When hexagonal RbPb₂PBr₂ (P6̄m2) ((0001) biaxial strain, ε = +1%) is calculated with r²SCAN, the volume is 33 Å³/atom.
We ran LDA on titanium mononitride and found that its volume is 9 Å³/atom. Experimentally, it has a volume of 9.51 Å³/atom (diffraction).
When orthorhombic ordered Si₀.₅Ge₀.₅ (Imm2) ((001) biaxial strain, ε = -2%) is calculated with GFN1-xTB (tight binding), the volume is 23 Å³/atom.
When NaTl-type LiCd (Fd-3m) is calculated with GGA-PBEsol, the volume is 18 Å³/atom.
We ran optB88-vdW on rhombohedral ordered PbS₀.₅Se₀.₅ (R3̄m) and found that its volume is 29 Å³/atom.
When rock-salt tin(II) selenide ((001) biaxial strain, ε = -2%) is calculated with PET-OMat-S (machine-learned potential), the volume is 27 Å³/atom. Measurements on unstrained SnSe (Fm-3m) find a volume of 27.27 Å³/atom (diffraction).
We ran r²SCAN on HfTi2SiO8 (Pmmm) (at 2.5 GPa) and found that its volume is 10 Å³/atom.
We ran GGA-PBEsol on tetragonal tungstic oxide (P4̄2₁m) (+1.5% strain applied along the [110] axis) and found that its volume is 14 Å³/atom. Experiment gives unstrained WO3 (P21/c) a volume of 13.22 Å³/atom (diffraction).
We ran GGA-PBEsol on NiCu (P-6m2) and found that its volume is 11 Å³/atom.
When Hf3Al3C5 (P63/mmc) (+2% biaxial strain in the (0001) plane) is calculated with GGA-PBEsol, the volume is 12 Å³/atom.
When rhombohedral NaLiTa₂Se₆ (R3) is calculated with GGA-PBEsol, the volume is 23 Å³/atom.
We ran MACE-MPA-0 (machine-learned potential) on hexagonal Zn₄Ga₂O₇ (P6₃/mmc) (+0.75% strain applied along the [112̄0] axis) and found that its volume is 12 Å³/atom.